Mg3Hg [P63/mmc] / DFT (PBE) / density 5.334 g/cm³ / mean distance to the nearest neighbour 3.063 Å / lattice constant a 6.292 Å / lattice constant c 4.966 Å / mean distance from the Hg site to its 12 nearest neighbours 3.105 Å; vs measured: a = 4.83, c = 8.62 Å (Na3As type)
rhombohedral Al2NP [R3m], +0.8% uniaxial deformation along [1-100] / r2SCAN+D3(BJ)-ATM / energy relative to the unstrained cell 0.503 meV/atom / uniaxial stress, positive in tension 1.390 GPa
orthorhombic ordered Mg0.5Zn0.5O [Ima2] / DFT (PBE) / formation energy -2.04 eV per atom
orthorhombic In2AlP2Sb [Imm2], +2% uniaxial deformation along [001] / DFT (PBEsol) / calculated band gap 0.20 eV
trigonal Mg2ZnO3 [P-3m1], biaxial ε∥ = +1%, (11-20) plane / DFT (PBEsol) / volume 9.6 Å³ per atom
PbGe7 [I-42m] / GFN1-xTB (tight binding) / lowest optical phonon at the zone centre (negative if imaginary) 46.27 cm⁻¹
hexagonal ordered W0.75Mo0.25Se2 [P-6m2] / rVV10 / density 8.285 g/cm³ / mean distance to the nearest neighbour 2.572 Å / lattice constant a 3.353 Å / lattice constant c 26.34 Å / mean distance from the Se site to its 3 nearest neighbours 2.572 Å
monoclinic ordered MgS0.8Se0.2 [Cm] / DFT (PBEsol) / mean distance from the Mg site to its 4 nearest neighbours 2.471 Å
zinc-blende FeN [F-43m] / PET-OMat-S (machine-learned potential) / bulk modulus 254 GPa; vs measured: FeN (P63/mmc): bulk modulus 185 GPa (single crystal, single-crystal synchrotron XRD in a diamond anvil cell)
Sn7S2Se5 [R-3m], on the lattice of Ge7S2Se5 / DFT (PBE) / mean distance to the nearest neighbour 2.786 Å / mean distance from the Sn site to its 6 nearest neighbours 2.800 Å
orthorhombic In2GaAsSb2 [Imm2] / DFT (PBE) / volume 31.9 Å³ per atom
antimony trisulfide (Sb2S3), free-standing 2D crystal / DFT-LDA / mean distance to the nearest neighbour 2.506 Å / height between the outermost atoms 4.941 Å / lattice constant a 3.787 Å / lattice constant b 10.62 Å / mean distance from the S site to its first shell of neighbours 2.737 Å